Q: What does r2SCAN give for Mg$_4$Bi$_2$O$_9$ in P$\bar{3}$c1?
A: The bulk modulus is 141 GPa.

Task: estimate the r2SCAN result for Fe$_{14}$Ni$_{10}$MgO$_{32}$ in C2/m.
Answer: bulk modulus 195 GPa

Q: What does r2SCAN give for MnSi2B12 in Pnma?
A: The bulk modulus is 175 GPa.

Task: estimate the r2SCAN result for SrSiAs$_2$ in I$\bar{4}$2d.
Answer: bulk modulus 50 GPa

Q: What does r2SCAN give for ilmenite-type LiAsO$_3$?
A: The bulk modulus is 105 GPa.

Task: estimate the PBEsol result for V$_2$FeN$_3$ in P$\bar{6}$m2.
Answer: bulk modulus 308 GPa

Task: estimate the r2SCAN result for Al$_2$FeB$_2$ in P4/mbm.
Answer: bulk modulus 196 GPa

Task: estimate the r²SCAN+U result for V$_2$CrO$_3$F$_3$ in Pmn2$_1$.
Answer: bulk modulus 170 GPa

Q: What does r2SCAN give for TcTi$_2$O$_6$ in Pbcn?
A: The bulk modulus is 233 GPa.

Task: estimate the r²SCAN+U result for WSc$_3$O$_6$ in R32.
Answer: bulk modulus 193 GPa

Q: What does r2SCAN give for CoMgGe in P4/nmm?
A: The bulk modulus is 89 GPa.

Q: What does r2SCAN give for V4As3 in Cmcm (no spin)?
A: The bulk modulus is 166 GPa.

Q: What does PBEsol give for Sc2Nb3VN6 in P63/mcm?
A: The bulk modulus is 290 GPa.

Task: estimate the r2SCAN result for ScOsO4 in P21/c.
Answer: bulk modulus 221 GPa

Task: estimate the r2SCAN result for PbLi$_4$O$_4$ in Cmcm.
Answer: bulk modulus 73 GPa

Task: estimate the r²SCAN+U result for CaCu$_2$B$_2$O$_6$ in I$\bar{4}$2m.
Answer: bulk modulus 91 GPa

Task: estimate the r2SCAN result for B$_2$S$_3$ in Cm.
Answer: bulk modulus 14 GPa

Task: estimate the r2SCAN result for V$_3$O$_4$ in Fd$\bar{3}$m.
Answer: bulk modulus 201 GPa

Task: estimate the r2SCAN result for Be$_2$Ni in I4/mmm.
Answer: bulk modulus 167 GPa

Q: What does r2SCAN give for Li$_4$C$_3$ in C2/m?
A: The bulk modulus is 63 GPa.

Task: estimate the r²SCAN+U result for FeF$_3$ in P2$_1$/m.
Answer: bulk modulus 28 GPa
Experiment gives FeF3 (R-3c) a bulk modulus of 12 GPa (powder, high-pressure energy-dispersive X-ray diffraction).

Task: estimate the r²SCAN+U result for Co$_9$Cu$_3$O$_{16}$ in Cm.
Answer: bulk modulus 214 GPa

Q: What does r²SCAN+rVV10 give for Ag$_3$K$_3$P$_2$ in R$\bar{3}$m?
A: The bulk modulus is 31 GPa.

Task: estimate the r2SCAN result for FeTaSi in Pnma.
Answer: bulk modulus 196 GPa

Task: estimate the r2SCAN result for Al$_2$Ni in P$\bar{6}$2m.
Answer: bulk modulus 141 GPa

Q: What does r²SCAN+U give for Fe$_3$MnCu$_4$Y$_8$O$_{20}$ in Pm?
A: The bulk modulus is 143 GPa.

Task: estimate the r2SCAN result for Ti$_9$ScN$_9$ in P$\bar{1}$.
Answer: bulk modulus 259 GPa

Q: What does r2SCAN give for Mn4OsIr2Ga in P4/mmm?
A: The bulk modulus is 185 GPa.

Task: estimate the r²SCAN+rVV10 result for Ca$_3$Li$_5$RbB$_{21}$F$_6$ in P4/mmm.
Answer: bulk modulus 100 GPa

Q: What does r2SCAN give for Rh$_3$HoB$_2$ in P6/mmm?
A: The bulk modulus is 229 GPa.

Q: What does r2SCAN give for Cr$_5$Si$_3$ in I4/mcm (NSP calculation)?
A: The bulk modulus is 247 GPa.

Task: estimate the r2SCAN result for MgGeO3 in P63/mmc.
Answer: bulk modulus 171 GPa
Experiment gives MgGeO3 (ilmenite, R-3) a bulk modulus of 187 GPa (powder, isothermal, K' assumed 4, cubic anvil press XRD).